formula	symmetry	case	functional	remark	result	measured
Si	C2/m	1 GPa	EDIP (force field)	-	atomic volume 21 Å3/atom	Si (Fd-3m) at ambient pressure: volume = 20.02 Å³/atom (diffraction)
BTaO4	F-43m	-	MACE-MPA-0 (machine-learned potential)	-	polycrystalline longitudinal sound velocity 6.407 km/s; transverse wave speed c_T in a polycrystalline solid 2.832 km/s; θ_D from elastic constants 357.5 K	-
Ni3In	P6_3/mmc	+4.5% (11-20) biaxial strain	AM05	-	density of states within about 0.2 eV of the Fermi energy 1.268 states/eV per atom; spin polarization around the Fermi energy -35.05 %; maximum atom-resolved spin moment 0.183 μB	-
anticotunnite Li2O	-	+1% strain along the [010] axis, no transverse cell relaxation	r2SCAN	-	min. optical phonon freq. at Γ (imag. as negative) 156.2 cm⁻¹; average electronic part of the relative permittivity 2.868; mean long-wavelength refractive index 1.694	unstrained Li2O (Fm-3m): electronic permittivity = 2.68 (infrared reflectivity), refractive index = 1.644 (at 589.3 nm, 293 K)
Ba3Ta2O8	R-3m	-	PBEsol	-	min. optical phonon freq. at Γ (imag. as negative) -61.27 cm⁻¹; average electronic part of the relative permittivity 3.777; mean long-wavelength refractive index 1.943; birefringence (n_e − n_o) 0.035	-
ZrAuAl2	P4/mmm	-	PET-OMAD-S (machine-learned potential)	-	min. optical phonon freq. at Γ (imag. as negative) 90.90 cm⁻¹	-
YTeH	P63/mmc	-	PET-OMat-S (machine-learned potential)	-	ΔE_f -1.1 eV/atom	-
CsAu2RhCl6	R-3	at 6 GPa	HSE06	-	min. optical phonon freq. at Γ (imag. as negative) 33.46 cm⁻¹	-
Y2NiPtC	P4/mmm	-	PBEsol	without LO-TO splitting	highest Γ-point phonon frequency 861 cm⁻¹	-
GaAlN2	R-3m	-	MACE-MPA-0 (machine-learned potential)	-	atomic volume 9 Å3/atom	-
Pt2Mo-type VNi2	Immm	+1% uniaxial strain along [001]	PBEsol	-	min. optical phonon freq. at Γ (imag. as negative) 193.4 cm⁻¹	-
Y2ScAg3	P4/mmm	-	PBEsol	-	ρλ figure of merit for basal-plane transport 11.69 10⁻¹⁶ Ω m²; bulk resistivity × MFP, c direction 14.40 10⁻¹⁶ Ω m²; ν_VRH 0.323; polycrystalline longitudinal sound velocity 4.213 km/s; transverse wave speed c_T in a polycrystalline solid 2.156 km/s; θ_D from elastic constants 257.7 K	-
Hf2NbVN2	Pm	-	PBEsol	-	polycrystalline longitudinal sound velocity 5.931 km/s; transverse wave speed c_T in a polycrystalline solid 3.337 km/s; θ_D from elastic constants 466.9 K	-
CsTlGeCl5Br	Imm2	-	rev-vdW-DF2	doubtful	m_h* (harmonic average over directions) 1.242 m₀	-
MgLuPt2Al2	P-3m1	-	r2SCAN	-	volumetric mass density 10.16 g/cm3; average nearest-neighbor distance 2.675 Å; cell length a 4.389 Å; c-axis length 6.305 Å; mean Lu-site bond distance (CN = 14) 3.117 Å	-
Na2CaGeCl6	R3	2 GPa	TASK	-	calculated minimum direct band gap 5.090 eV	-
Au2Sn	I4/mmm	-	r2SCAN	-	ΔE_f 0.0 eV/atom	-
hcp Rh	P63/mmc	at 8 GPa	PBEsol	-	atomic volume 13 Å3/atom	Rh (Fm-3m) at ambient pressure: volume = 13.75 Å³/atom (diffraction)
Bi2S2Te	C2/m	uniaxially strained by +0.75% along [100]	HSE06+D3(BJ)	-	calculated band gap 1.6 eV	-
LuInSe2	R3m	-1% (0001) biaxial strain	r2SCAN	without LO-TO splitting	highest Γ-point phonon frequency 170 cm⁻¹	-
Ag2In2Se3S	Pm	+1% uniaxial strain along [010]	OFR2	-	density of states within about 0.2 eV of the Fermi energy 0.049 states/eV per atom; strain energy E_s 0.737 meV atom⁻¹; σ (uniaxial, tension positive) 0.390 GPa	-
InGa6As7	I-4m2	-	r2SCAN	-	calculated band gap 0.7 eV	-
CrCdAlF6	P312	cell parameters taken from CrCdInF6	TASK	-	net spin moment 0.3 μ_B/atom	-
SiGe3O8	P-4	+1.2% (001) biaxial strain	HSE06	-	calculated band gap 6.2 eV	-
PdNi2Ga	P4/mmm	-0.8% biaxial strain in the (110) plane	MS-PBEl	-	density of states within about 0.2 eV of the Fermi energy 0.512 states/eV per atom; Fermi velocity averaged over the Fermi surface 3.328 10⁵ m/s; spin polarization around the Fermi energy -59.08 %; maximum atom-resolved spin moment 0.491 μB; strain energy E_s 1.868 meV atom⁻¹; half-trace of the in-plane stress tensor (compression negative) -2.741 GPa	-
SrAgCuGe2	I-4m2	-	PBEsol	-	ρλ figure of merit for basal-plane transport 16.40 10⁻¹⁶ Ω m²; bulk resistivity × MFP, c direction 10.16 10⁻¹⁶ Ω m²; ν_VRH 0.284; polycrystalline longitudinal sound velocity 4.331 km/s; transverse wave speed c_T in a polycrystalline solid 2.380 km/s; θ_D from elastic constants 293.6 K	-
KSnBrI2	P2_1/m	-	optB88-vdW	-	m_h* (harmonic average over directions) 1.121 m₀; G_H 7.39 GPa; Young's modulus (Voigt–Reuss–Hill average) 18.84 GPa; ν_VRH 0.275	-
MgHg4S4Se	R3m	-	TPSSh	-	calculated band gap 0.6 eV	-
MgCd3O4	I4/mmm	-	rev-vdW-DF2	-	density of states within about 0.2 eV of the Fermi energy 0.084 states/eV per atom	-
CaPtLi2	P4/mmm	-	rev-vdW-DF2	-	atomic volume 19 Å3/atom	-
Rh3Pt3Au2Zn4	I4/mmm	-	HSE06	-	atomic volume 15 Å3/atom	-
Sr2CdO3	I4/mmm	-	LDA	-	G_H 64.68 GPa; Young's modulus (Voigt–Reuss–Hill average) 163.7 GPa; elastic tensor component C11 193.2 GPa; elastic tensor component C12 84.73 GPa; elastic tensor component C13 64.74 GPa	-